Computed values

PBE+D3(BJ) run on AlB7P8 in Imm2, at 1 GPa finished: volume = 15.6 Å³ per atom
PET-OMAD-S (machine-learned potential) run on cubic LaAlO3 in Pm-3m, -2% biaxial strain in the (111) plane finished: volume = 10.6 Å³ per atom [observed: unstrained LaAlO3 (Pm-3m): volume 11.11 Å³/atom (diffraction)]